{"formula": "rhombohedral Ti2PbCaO6", "sg": "R3", "xc": "DFT-r2SCAN", "formation energy per atom [eV/atom]": -3.0}
{"formula": "cubic RuNiLu2", "sg": "Fm-3m", "xc": "DFT-PBEsol", "V/N [Å^3/atom]": 17}
{"formula": "Ca2ScAsO6", "sg": "C2/m", "xc": "DFT-r2SCAN", "remark": "without LO-TO splitting", "top zone-centre optical mode [cm-1]": 805}
{"formula": "orthorhombic Y2CoCH2", "sg": "Immm", "xc": "DFT-r2SCAN", "V/N [Å^3/atom]": 13}
{"formula": "Sr2Cd", "sg": "I4/mmm", "xc": "anisotropic Eliashberg theory in PBEsol", "critical temperature within the anisotropic Migdal–Eliashberg formalism [K]": 0.0}
{"formula": "tetragonal Ni2Tl2Te3", "sg": "I4/mmm", "xc": "r²SCAN+rVV10", "V/N [Å^3/atom]": 26}
{"formula": "tetragonal OsCs2O4", "sg": "I-42d", "xc": "r²SCAN, of the electrons alone, at long wavelengths", "optical refractive index": 1.600, "birefringence Δn": 0.117}
{"formula": "Nd2Ti2O7", "sg": "P21", "case": "start: r²SCAN", "xc": "GW (G0W0 from r²SCAN)", "remark": "4f levels left out", "calculated energy band gap [eV]": 4.9}
{"formula": "tetragonal Y2PbO2", "sg": "I4/mmm", "xc": "DFT-r2SCAN", "lowest plasma energy ħω_p over all polarisations [eV]": 0.52, "planar-surface αs [%]": 44, "light transmittance τv of a layer of thickness 200 nm under daylight illumination [%]": 42, "middle principal plasma frequency normalised by the highest": 1}
{"formula": "BaNbN2", "sg": "P4/nmm", "xc": "DFT-r2SCAN", "remark": "the magnetic order is undecided", "net magnetic moment μ [μB per atom]": 0.1}
{"formula": "ZnMoO4", "sg": "P2/c", "xc": "DFT-r2SCAN", "remark": "without LO-TO splitting", "top zone-centre optical mode [cm-1]": 878, "observed": "highest zone-centre phonon 878 cm⁻¹ (powder, FT-Raman)"}
{"formula": "tetragonal CdAg4Pt4", "sg": "I4/mmm", "xc": "DFT-PBE", "formation energy per atom [eV/atom]": 0.0}